[HSE06@PBE] hexagonal SiC (P63/mmc): calculated band gap = 1.83 eV; vs lab value: SiC (phase not stated): band gap = 2.86 eV (indirect)
[EAM (force field)] γ-CuTi (P4/nmm), -1% [001] uniaxial strain: volume = 14.8 Å^3/atom; vs lab value: unstrained CuTi (P4/nmm): volume = 14.22 Å³/atom (diffraction)
[r2SCAN meta-GGA] CrSeO5 (P4/n): max. atomic spin moment ms = 2.360 Bohr magnetons
[r2SCAN meta-GGA] Al3As2Sb (P2/m): formation energy per atom = -0.12 eV atom⁻¹
[MACE-MPA-0 (machine-learned potential)] tetragonal Pd2CaSi2 (I4/mmm): volume = 17.7 Å^3/atom
[DFT (PBEsol)] rhombohedral SbAs (R3m), under +4.5% shear between [11-20] and [0001]: frequency of the lowest Γ-point optical mode (negative values denote imaginary frequencies) = 103.0 cm^-1
[PET-OMAD-S (machine-learned potential)] trigonal BiCuAgPd (P3m1): frequency of the lowest Γ-point optical mode (negative values denote imaginary frequencies) = 62.53 cm^-1
[WC] NbTaV2Si4 (Pmmm), at 8 GPa: N(E) within ~0.2 eV of EF = 0.579 states/eV per atom